formula, symmetry, case, theory, remark, result, expt.
mcconnellite (cuprous chromite), -, -, PBE, not the ground state, lattice parameter a 3.014 angstrom; lattice constant c 17.16 angstrom; density ρ 5.446 g/cm3; average nearest-neighbor distance 1.897 angstrom, "a = 2.976, c = 17.11 Å (delafossite, 300 K, hexagonal setting, diffraction)"
ZrO2, I4/m, -, PBEsol, -, lattice parameter a 9.247 angstrom; lattice constant c 3.983 angstrom; density ρ 4.805 g/cm3; average nearest-neighbor distance 1.989 angstrom, ZrO2 (phase not stated): density 6.1 g/cm³ (structural zirconia ceramic)
orthorhombic sodium tellurite (Na₂TeO₃), Pma2, [100] axis strained uniaxially by +0.75%, PBEsol, -, lattice parameter a 10.67 angstrom; cell length b 4.812 angstrom; lattice constant c 3.701 angstrom; density ρ 3.871 g/cm3; average nearest-neighbor distance 2.038 angstrom; minimum first-shell distance around Na 2.299 angstrom, -
CoNi3Si8, Pmmm, -, LDA, -, lattice parameter a 3.773 angstrom; cell length b 5.312 angstrom; lattice constant c 7.543 angstrom; density ρ 5.049 g/cm3; average nearest-neighbor distance 2.292 angstrom; minimum first-shell distance around Si 2.281 angstrom, -
GeSiN2O, Cc, -3% biaxial strain in the (010) plane, PBEsol, -, lattice parameter a 8.874 angstrom; cell length b 5.722 angstrom; lattice constant c 4.841 angstrom; density ρ 3.911 g/cm3; average nearest-neighbor distance 1.688 angstrom; minimum first-shell distance around Si 1.625 angstrom, -
Zn5S3Se2, R3m, -, LDA, -, lattice parameter a 3.825 angstrom; lattice constant c 47.01 angstrom; density ρ 4.860 g/cm3; average nearest-neighbor distance 2.327 angstrom; minimum first-shell distance around Se 2.378 angstrom; longest Se–X distance (X = first-shell neighbor) 2.415 angstrom, -
rhombohedral In₃GaPAs₃, R3m, -, PBE, -, lattice parameter a 4.258 angstrom; lattice constant c 41.89 angstrom; density ρ 5.074 g/cm3; average nearest-neighbor distance 2.584 angstrom, -
monoclinic Tl₂CuVO₄, P2₁, -, PBE+U, -, lattice parameter a 6.490 angstrom; cell length b 6.080 angstrom; lattice constant c 8.108 angstrom; conventional unit-cell parameter β 98.90 deg, -